Simulation summary

At the MACE-MPA-0 (machine-learned potential) level, Ga substituting for Si in Si2N2O (Cmc21) (1 in 12) shows a substitution energy of 2.6 eV.
At the PET-OMat-S (machine-learned potential) level, a nanosheet of tetragonal FeS (P4/nmm) (1 layer) (remark: doubtful: it includes the strain energy of another functional's geometry) shows an energy of formation of -0.5 eV per atom.
According to rev-vdW-DF2, the (001) face of tetragonal ScAlN$_2$ (I4$_1$/amd) (8.4 Å film) (remark: doubtful: it includes the strain energy of another functional's geometry) has a surface energy of 1.6 J/m².
Experiment gives undoped C (diamond, Fd-3m) a band gap of 5.5 eV (298 K). At the HSE06 level, $\mathrm{O_{C}}$ in diamond (C) (1 in 32) shows a calculated widest gap near the Fermi level of 1.992 eV and a calculated gap between filled and empty levels of 1.761 eV.
According to PBEsol, Pb5Sb (R32) has a density of states within about 0.2 eV of the Fermi level of 0.486 states/eV per atom.
At the r2SCAN level, $\mathrm{Cd_{Cu}}$ (site 1 of 5) in monoclinic Cu$_7$Zn (P2/m) (1 in 28) (remark: doubtful: it includes the strain energy of another functional's geometry) shows a substitution energy of 0.7 eV.
At the SevenNet-l3i5 (machine-learned potential) level, CdAuP3 (C2/m) shows a volume of 21 Å³ per atom.
At the HSE06 level, monoclinic TaNbP$_4$ (Cm) (remark: doubtful: the step to a band edge, which was taken from another method's bands, may not hold here) shows a calculated band gap of 0.0 eV.
According to r2SCAN+SOC, the (100) face of orthorhombic BaSi (Cmcm) (12.3 Å film) (remark: doubtful: it includes the strain energy of another functional's geometry) has a surface energy of 0.9 J/m².
According to MACE-MPA-0+D3(BJ) (machine-learned potential), the (100) face of antiferrodistortive SrTiO$_3$ (5.6 Å film) has a surface energy of 1.2 J/m².
In experiments on H2NiO2 (P-3m1), the optical gap is 3.7 eV (approximate, p-type, discharged electrode material, optical absorption). According to rev-vdW-DF2, trigonal H$_2$NiO$_2$ (P-3m1) (under +0.75% of biaxial strain in the (0001) plane) has a calculated widest gap near the Fermi level of 0.918 eV and a calculated gap between filled and empty levels of 0.918 eV.
According to PBEsol, B2 YRh (Pm-3m) (remark: doubtful: the k-mesh, or the interpolation on it, may be too coarse) has a density of states within about 0.4 eV of the Fermi level of 0.495 states/eV per atom.
According to r2SCAN, neutral $\mathrm{Ca_{i}}$ in orthorhombic CaI$_2$ (Pnnm) (24-atom cell, Ca-rich) has a defect formation energy of 1.4 eV.
At the PBEsol level, the (100) face of ThCr2Si2-type CeNi$_2$As$_2$ (8.0 Å film) shows a net moment of 0.1 μB per atom.
In experiments on GeO2 (P3221), the volume is 13.54 Å³/atom (298 K, diffraction). At the optB88-vdW level, α-quartz GeO$_2$ shows a volume of 14 Å³ per atom.
At the PET-OMat-S (machine-learned potential) level, $\mathrm{Pb_{Cu}}$ in hexagonal CaCuP (P6$_3$/mmc) (1 in 8) shows a substitution energy of 2.5 eV.
In the lab, Sr2Pt2Cd (Immm) shows a volume of 24.86 Å³/atom (293 K, diffraction). According to PBEsol, orthorhombic Sr$_2$Pt$_2$Cd (Immm) has a volume of 24 Å³ per atom.
According to PBEsol, tetragonal K$_2$AlInTe$_4$ (I-42m) has a volume of 32 Å³ per atom.
According to LDA, monoclinic Cd$_2$Sn$_2$AsP$_3$ (C2) (remark: doubtful: the gap is so narrow that the bands may be inverted) has a mean electron mass of 0.03 electron masses.
At the PBE+D3 level, $\mathrm{In_{Sn}}$ in stannite-type Cu$_2$ZnSnSe$_4$ (1 in 4) shows a calculated gap between filled and empty levels of 0.000 eV.
At the PBEsol level, monoclinic Ge$_2$Si$_5$ (Cm) shows a calculated widest gap near the Fermi level of 0.412 eV and a calculated gap between filled and empty levels of 0.412 eV.
According to LDA, the (100) surface of LiBiSeTe (Pmn21) (4.4 Å film) has an ionization potential of 5.1 eV.
At the PBEsol level, tetragonal LaSi$_2$TaO$_8$ (I-4m2) shows a hole mass (harmonic mean over directions) of 1.230 m_e, a shear modulus (Hill average) of 72.91 GPa, a Young's modulus (Hill average) of 193.8 GPa, an elastic constant C11 of 349.8 GPa and an elastic constant C12 of 49.05 GPa.
In experiments on PtFe (P4/mmm), the volume is 13.80 Å³/atom (diffraction). At the MEAM (force field) level, fct PtFe shows a volume of 13 Å³ per atom.
As measured, Al2Cu (C16, I4/mcm) has a density of 4.357 g/cm³. According to PBEsol, monoclinic Al$_2$Cu (P2/m) has a lattice constant a of 4.714 Å, a lattice constant b of 2.747 Å, a lattice constant c of 6.562 Å, a density of 4.597 g/cm³, a mean distance to the nearest neighbour of 2.595 Å and a β of the conventional cell of 92.63 °.
At the PBE level, monoclinic Lu$_6$TaNbO$_{14}$ (C2/m) shows a hole mass (harmonic mean over directions) of 2.165 m_e.
At the PBE+D3(BJ) level, $\mathrm{Bi_{Se}}$ (next to 3 Hf) in monoclinic Hf$_2$ZrSe$_6$ (C2/m) (1 in 36) shows a substitution energy of 2.7 eV.
At the LDA level, a nanosheet of monoclinic NbSn$_2$S$_4$Se$_2$ (Cm) (1 layer) (remark: doubtful: it includes the strain energy of another functional's geometry) shows an energy of formation of -0.6 eV per atom.
As measured, Sr2MgSi2O7 (P-421m) has a formation enthalpy of -921.74 kcal/mol (298 K). At the SevenNet-l3i5 (machine-learned potential) level, Sr-åkermanite (Sr$_2$MgSi$_2$O$_7$) shows an energy of formation of -3.0 eV per atom.
According to PBE, the (110) face of tetragonal Ni$_2$ZnGa (P4/mmm) (4.0 Å film) has a calculated band gap of 0.0 eV.
According to LDA, $\mathrm{Hf_{Zr}}$ in rocksalt ZrN (1 in 16) (remark: doubtful: it includes the strain energy of another functional's geometry) has a substitution energy of 0.0 eV.
According to revTPSS, rhombohedral Sc$_2$In$_2$Al$_3$GaO$_{12}$ (R3) (remark: doubtful) has a hole mass (harmonic mean over directions) of 2.829 m_e.